DFT results

compound & space group & functional & average volume per atom [Å^3/atom] & experimental value \\
\hline
Tl$_{3}$NpSb$_{3}$Se$_{8}$ & R-3m, No. 166 & r2SCAN+rVV10 & 29.9 & - \\
Cr$_{2}$FeNi$_{9}$ & P4/mmm, No. 123 & r²SCAN & 11.0 & - \\
Ba$_{4}$MgU$_{3}$O$_{12}$ & C2/m, No. 12 & r2SCAN+U & 16.3 & - \\
Ba$_{3}$Ge$_{4}$As$_{6}$ & P2$_{1}$/m, No. 11 & r2SCAN+rVV10 & 27.3 & - \\
Pr$_{3}$Ni$_{13}$B$_{2}$ & P6/mmm, No. 191 & r²SCAN & 13.1 & - \\
Sb8Se9 & R-3m & r2SCAN+rVV10 & 27.8 & - \\
Mn$_{3}$Fe$_{3}$Ge$_{2}$ & P-6m2, No. 187 & r²SCAN & 13.0 & - \\
LaMg7 & P-6m2 & r²SCAN & 25.6 & - \\
CoAu$_{3}$Zn$_{4}$ & P4/mmm, No. 123 & r²SCAN & 14.8 & - \\
Ca2ZnAsP & P21/m & r²SCAN & 23.1 & - \\
MgCuAs & P63mc & r²SCAN & 16.3 & MgCuAs (P4/nmm): volume = 16.31 Å³/atom (diffraction) \\
CsAmSe$_{2}$ & P6$_{3}$/mmc, No. 194 & r2SCAN+rVV10 & 33.5 & - \\
MnFeF$_{4}$ & P2$_{1}$/c, No. 14 & r2SCAN+U & 12.7 & - \\
Zn(NH3)CO3 & Pna21 & r2SCAN+rVV10 & 10.1 & - \\
Co$_{5}$Ge$_{7}$ & I4mm, No. 107 & r²SCAN & 13.6 & - \\
Rb$_{2}$K$_{4}$Au$_{2}$O & I4/mmm, No. 139 & r²SCAN & 36.5 & - \\